Formula  Space group  System  Functional  Remark  Result  experiment
VScTe10  Amm2, no. 38  -  PBE+D3(BJ)  -  ΔH_f -0.3 eV atom⁻¹  -
Nb2SrBaO6  P4/mmm, no. 123  neutral niobium vacancy (V_{Nb}), 30-atom cell, from the pure elements  r²SCAN  doubtful: it includes the strain energy of another functional's geometry  E_form 2.5 eV  -
In3PAs2  I-4m2, no. 119  under -1.5% of biaxial strain in the (001) plane  HSE  -  computed widest DOS gap near the Fermi level E_F 0.886 eV; computed E_LUMO − E_HOMO 0.886 eV  unstrained In3PAs2 (alloy, F-43m): band gap = 0.7 eV (0 K, transmission edge and photoluminescence)
VGaC2  P63mc, no. 186  (10-10) facet, 5.7 Å film  GGA-PBE  -  VBM depth below vacuum 5.2 eV  -
GaBPAs  R3m  neutral Ga-on-As antisite, 28-atom cell, from the pure elements  GGA-PBEsol  -  E_form 0.9 eV  -
SnC2Si5  Cm, no. 8  -  MACE-MPA-0 (machine-learned potential)  -  bulk elastic modulus 98 GPa  -
Al4Ti  C2/m, no. 12  -  WC  -  density of states N(E) averaged over approximately E_F ± 0.4 eV 0.603 states/eV per atom  -
MnCo  P-6m2  (11-20) surface, 6.1 Å film  GGA-PBEsol  doubtful  average nearest-neighbour interatomic distance 2.371 Å; separation of the film's two opposite outermost atomic planes 5.065 Å; minimum interatomic distance 2.348 Å  -
rhombohedral MoS2  -  freestanding sheet, 1 layer  PET-OMat-S+D3(BJ) (machine-learned potential)  -  cleavage energy 0.5 J/m^2  -
InP  -  film with its surfaces parallel to the (110) planes, about 8 Å thick, with As for the outermost P  GGA-PBE  -  computed band gap 1.0 eV  -
NbC  P63/mmc, no. 194  (10-10) facet, 6.4 Å film  DFT-LDA  -  WF 4.0 eV  NbC (Fm-3m): work function = 4.02 eV (298 K)
NiPtFe2  Pmmm, no. 47  -  PET-OMat-S (machine-learned potential)  -  lowest zone-center optical phonon frequency (negative if imaginary) 111.0 cm⁻¹  -
Al2CS  R3m, no. 160  (11-20) facet, 10.2 Å film  GGA-PBE  -  WF 4.0 eV  -
SnGeSSe  Pm, no. 6  -  rVV10  -  volume per atom 26 Å³/atom  -
GaInSSe  -  neutral sulfur vacancy (V_{S}) in a sheet, 36-atom cell  GGA-PBEsol  doubtful  electron affinity (EA) 4.4 eV  -
Hg2SSe  P3m1  (11-20) surface, 4.3 Å film  PBEsol+D3  -  VBM depth below vacuum 5.7 eV  -